When As2LiSn2 (R-3m) is calculated with r2SCAN0, the formation energy from the elements is -0.27 eV/atom. We ran r2SCAN+D3 on Nowotny–Juza LiNZn and found that its lattice constant a is 4.831 Å. Experimentally, it has a = 4.9 Å. We ran vdW-DF-cx on SSiZr (P4/nmm) and found that its cell volume per atom is 16.8 Å³ per atom. In the lab, it shows a volume of 16.95 Å³/atom (diffraction). When Li3N (P6/mmm) is calculated with HSE06, the computed bandgap is 2.03 eV. Experiment gives Li3N (P6/mmm) a band gap of 2.2 eV (300 K). We ran vdW-DF-cx on beta-O3U and found that its formation energy from the elements is -2.97 eV/atom. As measured, it has a formation enthalpy of -1220.3 kJ/mol (β, 298.15 K, solution calorimetry). When MgS (F-43m) is calculated with PBE, the formation energy from the elements is -1.42 eV/atom. Experiment gives MgS (Fm-3m) a formation enthalpy of -346 kJ/mol (298.15 K). We ran G0W0 from HSE06 on Dy2O3 (Ia-3) (on the r2SCAN structure) (remark: 4f levels left out) and found that its computed bandgap is 6.49 eV. As measured, it has a band gap of 4.8 eV. When In2Li2Se6Si (Cc) is calculated with r²SCAN, the cell volume per atom is 25.8 Å³ per atom. Measurements on In2Li2Se6Si (Cc) find a volume of 25.07 Å³/atom (296 K, diffraction). We ran HSE06+D3 on Ca3Fe2Si3O12 (Ia-3d) and found that its local spin moment on Fe is 4.09 μB. When BiO12P3Pb3 (Cc) is calculated with LDA, the cell volume per atom is 14.2 Å³ per atom. We ran rVV10 on type-I clathrate Au3Ba4Ge20 and found that its lattice constant a is 11.060 Å. When it is measured, a = 10.799 Å (diffraction). We ran QSGW with the vertex on Sr2PbO4-type Cd2O4Sn (based on the r2SCAN crystal structure) and found that its computed bandgap is 3.03 eV. When monazite-type O4SeSr is calculated with HSEsol, the computed lowest direct bandgap is 6.14 eV. When spinel CoCr2O4 (Fd-3m) is calculated with PBE, the formation energy from the elements is -1.65 eV/atom. When it is measured, the formation enthalpy is -1430 kJ/mol (298 K, thermochemical tables). When ClFeO (Pmmn) is calculated with rev-vdW-DF2 (remark: in its own antiferromagnetic order), the magnetization M is 0.00 μ_B/atom. We ran vdW-DF-cx on FK (Fm-3m) (remark: without LO-TO splitting) and found that its highest optical phonon frequency at Γ is 180 1/cm. Experiment gives it a highest zone-centre phonon of 185.8 cm⁻¹. We ran r2SCAN+D4 on FeTe2O5Br (P21/c) and found that its lattice constant a is 13.414 Å, its lattice parameter b is 6.597 Å, its cell length c is 14.304 Å and its β is 108.18 °. When 211 MAX phase AlCTa2 is calculated with r2SCAN+D3 (remark: the same as without the splitting, since it is a metal in r²SCAN+D3), the highest Γ phonon frequency (with NAC) is 675 1/cm. When BaF4Mn (Cmc2_1) is calculated with RPBE, the cell volume per atom is 17.6 Å³ per atom. Experimentally, it has a volume of 16.13 Å³/atom (296 K, diffraction). We ran r2SCAN+D3 on orthoferrite FeO3Y (remark: without LO-TO splitting) and found that its highest optical phonon frequency at Γ is 633 1/cm. When wurtzite-stannite CdCu2GeS4 (Pmn2_1) is calculated with HSEsol, the cell volume per atom is 19.4 Å³ per atom. Measurements on it find a volume of 19.85 Å³/atom (diffraction). When Ni3Ta (P2_1/m) is calculated with RPBE, the local spin moment on Ni is 0.00 μB. We ran r2SCAN+D3 on farringtonite (Mg3O8P2) and found that its cell volume per atom is 12.0 Å³ per atom. When Mg3O8P2 (P21/c) is measured, the volume is 12.24 Å³/atom (296 K, diffraction). We ran r2SCAN+D3 on cubic BaO3Zr (Pm-3m) and found that its K0 is 167 GPa.